| formula | symmetry | case | method | remark | result | measured |
|---|---|---|---|---|---|---|
| NbWReS6 | - | sheet, +1.2% biaxial strain in its plane | GGA-PBE | - | E(ε) − E(0) 3.993 meV/atom; avg. in-plane σ2D (tension > 0) 1.876 N/m | - |
| KLaNBr | R3m | -0.8% biaxial strain in the (11-20) plane | GGA-PBEsol | without LO-TO splitting | top zone-centre optical mode 371 cm^-1 | - |
| YTaO4 | Pbcn, no. 60 | - | GGA-PBE | - | CBM effective mass 1.06 m₀ | - |
| ZnO | P42/mnm, no. 136 | ε_[100] = -1.5%, uniaxial | PET-OMat-S (machine-learned potential) | - | mean atomic volume 12.9 Å3/atom | unstrained ZnO (P63mc): volume = 11.80 Å³/atom (diffraction) |